Simulation summary

| formula | space group | system | experiment | functional | remark | result |
|---|---|---|---|---|---|---|
| AsBiGaIn | Pmm2 | - | - | PET-OMAD-S (machine-learned potential) | - | enthalpy of formation -0.05 eV atom⁻¹ |
| In3N7Sc3Y | I4mm | +5.4% shear strain between [110] and [001] | - | PBE | - | ΔE vs. the undeformed cell 14.68 meV atom⁻¹; shearing stress (τ) 6.877 GPa |
| CaHfP4Pd4 | C2/m | - | - | r²SCAN | - | unit-cell edge length a 11.00 Å; b 3.974 Å; c-axis length 8.247 Å; calculated density 7.602 g/cc; avg. NN distance r_NN 2.392 Å; lattice parameter β (conventional cell) 111.5 ° |
| chalcopyrite AgGaS2 | I-42d | +2% biaxial strain in the (001) plane, other dimensions held | - | PET-OMAD-S (machine-learned potential) | - | ΔE vs. the undeformed cell 7.617 meV atom⁻¹; average in-plane stress (tensile positive) 2.756 GPa |
| C3HfNTi3 | R3m | -1.5% biaxial strain in the (0001) plane | - | LAK | - | DOS within ~0.2 eV of E_F 0.164 states/eV per atom |
| K2MgNiF6 | Fm-3m | at 5 GPa | - | PBE | - | net magnetic moment μ 0.20 Bohr magnetons per atom |
| Al2BiLaO6 | R32 | - | - | PBEsol | - | enthalpy of formation -2.77 eV atom⁻¹ |
| GaInP2 | P3m1 | +3% uniaxial strain along [11-20] | - | PBEsol | - | volume per atom 23.1 Å^3/atom |
| zinc-blende aluminum antimonide | - | -1% uniaxial strain along [111] | - | LDA | - | ΔE vs. the undeformed cell 0.825 meV atom⁻¹; stress along the uniaxial loading direction (positive for tension) -0.955 GPa |
| In3AlAs4 | Pmm2 | - | - | r²SCAN | doubtful: it includes the strain energy of another functional's geometry | enthalpy of formation -0.44 eV atom⁻¹ |
| KLiNb2O6 | R3 | -3% biaxial strain in the (0001) plane | - | PBE | - | volume per atom 15.0 Å^3/atom |
| SeTeZn2 | Pm | Pm order with 56% unlike pairs | - | Stillinger-Weber (force field) | - | volume per atom 25.6 Å^3/atom |
| WSSe | P-3m1 | - | WSSe (alloy, P63/mmc): optical gap 1.77 eV (1 layer, micro-photoluminescence peak) | HSE03 | - | calculated E_g (direct) 2.090 eV |
| SSe2Y2 | P-6m2 | +2% biaxial strain in the (0001) plane, other dimensions held | - | HSE06@PBE | - | calculated E_g (direct) 2.586 eV |
| delta2-molybdenum mononitride | - | at 10 GPa | - | PBE | without LO-TO splitting | highest-frequency Γ mode without LO–TO splitting 639 cm-1 |
| Mo4S5Se3 | Pm | Pm order with 50% unlike pairs | - | PBE+D3(BJ) | - | enthalpy of formation -0.89 eV atom⁻¹ |